{"compound": "Rh3RuZr2Hf2", "space_group": "Cm", "method": "r2SCAN", "density [g cm⁻³]": 11.14, "avg. NN distance rNN [Å]": 2.692, "cell parameter a [Å]": 6.490, "lattice constant b [Å]": 8.879, "lattice parameter c [Å]": 9.951, "β (conventional cell) [deg]": 99.32}
{"compound": "MgBa2SeO6", "space_group": "Fm-3m", "system": "+1.2% biaxial strain in the (001) plane", "method": "r2SCAN", "density [g cm⁻³]": 6.157, "avg. NN distance rNN [Å]": 2.061, "shortest Mg–neighbor distance in the first coordination shell [Å]": 2.104, "distance from magnesium to the furthest atom in its first coordination sphere [Å]": 2.189, "(001) out-of-plane strain [%]": -1.128}
{"compound": "Ag6SbPTe6", "space_group": "R3m", "method": "r2SCAN", "density [g cm⁻³]": 6.455, "avg. NN distance rNN [Å]": 2.725, "cell parameter a [Å]": 12.27, "lattice parameter c [Å]": 9.265, "mean distance d_avg of the 4 nearest atoms from the Te site [Å]": 2.811}
{"compound": "YZnAl4", "space_group": "F-43m", "method": "r2SCAN", "density [g cm⁻³]": 3.828, "avg. NN distance rNN [Å]": 2.874, "cell parameter a [Å]": 7.691, "mean distance d_avg of the 16 nearest atoms from the Zn site [Å]": 3.224}
{"compound": "GeGaBiSe", "space_group": "P3m1", "method": "r²SCAN+D3(BJ)", "density [g cm⁻³]": 6.366, "avg. NN distance rNN [Å]": 2.511, "cell parameter a [Å]": 4.044, "lattice parameter c [Å]": 7.925, "mean distance d_avg of the 3 nearest atoms from the Bi site [Å]": 2.686}
{"compound": "Cu3TeF8", "space_group": "C222", "method": "PBEsol", "density [g cm⁻³]": 4.314, "avg. NN distance rNN [Å]": 2.044, "cell parameter a [Å]": 5.559, "lattice constant b [Å]": 9.892, "lattice parameter c [Å]": 6.584, "mean distance d_avg of the 6 nearest atoms from the Cu site [Å]": 2.192}
{"compound": "Ne (neon)", "space_group": "Im-3m", "system": "+1% biaxial strain in the (001) plane", "observed": "unstrained Ne (solid, Fm-3m): density = 1.51 g/cm³ (solid)", "method": "HSE06+D3", "remark": "doubtful: two programs disagree under rVV10", "density [g cm⁻³]": 1.849, "avg. NN distance rNN [Å]": 2.866, "shortest Ne–neighbor distance in the first coordination shell [Å]": 2.866, "distance from neon to the furthest atom in its first coordination sphere [Å]": 2.866, "(001) out-of-plane strain [%]": -2.015}
{"compound": "Pd2Cu3In3", "space_group": "P-62m", "method": "r2SCAN", "density [g cm⁻³]": 9.304, "avg. NN distance rNN [Å]": 2.650, "cell parameter a [Å]": 6.831, "lattice parameter c [Å]": 3.303, "mean distance d_avg of the 12 nearest atoms from the Cu site [Å]": 2.900}
{"compound": "Al2ZnAg2S5", "space_group": "Cm", "method": "r2SCAN", "density [g cm⁻³]": 3.952, "avg. NN distance rNN [Å]": 2.306, "cell parameter a [Å]": 20.01, "lattice constant b [Å]": 3.760, "lattice parameter c [Å]": 5.777, "β (conventional cell) [deg]": 106.7}
{"compound": "AlRbS2", "space_group": "Ama2", "method": "HSE06", "density [g cm⁻³]": 2.262, "avg. NN distance rNN [Å]": 2.527, "cell parameter a [Å]": 5.809, "lattice constant b [Å]": 12.43, "lattice parameter c [Å]": 7.182, "min. NN distance for Al [Å]": 2.244}
{"compound": "Ru7V", "space_group": "Fm-3m", "method": "r2SCAN", "density [g cm⁻³]": 11.66, "avg. NN distance rNN [Å]": 2.673, "cell parameter a [Å]": 7.560, "mean distance d_avg of the 12 nearest atoms from the Ru site [Å]": 2.673}
{"compound": "CdPbSe2", "space_group": "Pmmn", "method": "rev-vdW-DF2", "density [g cm⁻³]": 6.762, "avg. NN distance rNN [Å]": 2.776, "cell parameter a [Å]": 4.368, "lattice constant b [Å]": 4.454, "lattice parameter c [Å]": 12.05, "mean distance d_avg of the 4 nearest atoms from the Cd site [Å]": 2.741}
{"compound": "B2 YAu", "observed": "a = 3.559 Å (diffraction)", "method": "PBEsol", "density [g cm⁻³]": 10.63, "avg. NN distance rNN [Å]": 3.072, "cell parameter a [Å]": 3.547, "mean distance d_avg of the 8 nearest atoms from the Au site [Å]": 3.072}
{"compound": "MnCa2Br6", "space_group": "R-3", "method": "r²SCAN+rVV10", "density [g cm⁻³]": 3.744, "avg. NN distance rNN [Å]": 2.748, "cell parameter a [Å]": 7.093, "lattice parameter c [Å]": 18.77, "mean distance d_avg of the 3 nearest atoms from the Br site [Å]": 2.829}
{"compound": "Zn3Sr2BaO6", "space_group": "C2", "method": "HSE06", "density [g cm⁻³]": 5.304, "avg. NN distance rNN [Å]": 2.076, "cell parameter a [Å]": 10.03, "lattice constant b [Å]": 5.708, "lattice parameter c [Å]": 6.613, "β (conventional cell) [deg]": 90.78}
{"compound": "MoNb", "space_group": "R-3m", "method": "r2SCAN", "density [g cm⁻³]": 9.118, "avg. NN distance rNN [Å]": 2.733, "cell parameter a [Å]": 3.101, "lattice parameter c [Å]": 12.39, "min. NN distance for Mo [Å]": 2.733}